Computed values

[HSE06@PBE] perovskite LuGaO3 (space group Pnma, no. 62): calculated smallest direct gap = 5.549 eV
[SG4] AgPd7Al8 (space group Cm, no. 8): volume = 15.2 Å³ per atom
[TASK] Au4Hf2Se5S (space group Pm, no. 6) (remark: doubtful): extinction coefficient at 589 nm = 0.640
[SevenNet-l3i5 (machine-learned potential)] Pb4CdS3Se2 (space group R3m, no. 160): formation energy = -0.53 eV per atom
[G0W0+BSE] carbon bisulfide (space group P42/mnm, no. 136): binding energy of the lowest direct exciton = 2.869 eV, energy of the lowest bright exciton = 5.258 eV, refractive index at 589 nm with excitons = 1.759
[GGA-PBEsol] V7Ru (space group I4/mmm, no. 139): bulk modulus = 220 GPa
[GGA-PBEsol] PbBi2O4 (space group C2/m) (remark: doubtful): mean electronic relative permittivity = 7.287, long-wavelength refractive index (mean over directions) = 2.699
[HSE] ScAlTa2O8 (space group I-4, no. 82): calculated band gap = 5.10 eV
[r²SCAN+SOC] tetragonal scheelite bismuth vanadium tetraoxide: volume = 12.7 Å³ per atom; vs experimental value: BiVO4 (Pbcn): volume 13.46 Å³/atom (diffraction)
[GGA-PBEsol] TiNbC2 (space group P4/mmm, no. 123): density of states within about 0.2 eV of the Fermi level = 0.319 states/eV per atom, mean Fermi velocity = 6.428 10⁵ m/s
[PET-OMat-S (machine-learned potential)] TiNbSb (space group I4mm, no. 107): lowest optical phonon at the zone centre (negative if imaginary) = 163.7 cm⁻¹
[PET-OMAD-S (machine-learned potential)] PtZn2Ag2 (space group Cm, no. 8): bulk modulus = 133 GPa
[vdW-DF-cx] W3S2Se2Te2 (space group P3m1), -3% biaxial strain in the (0001) plane, other dimensions held: energy relative to the unstrained cell = 30.51 meV/atom, mean in-plane stress, positive in tension = -8.020 GPa
[r²SCAN] Ba2SrFe3O9 (space group P-3m1), +1.5% shear strain between [11-20] and [1-100]: mean distance to the nearest neighbour = 2.070 Å
[GGA-PBEsol] Na3LiAl4C4 (space group P-6m2, no. 187): density of states within about 0.4 eV of the Fermi level = 0.095 states/eV per atom
[HSE] SrCaNI (space group P-3m1, no. 164), P3m1 order with 50% unlike pairs: energy relative to the P63mc order = 0.373 meV/atom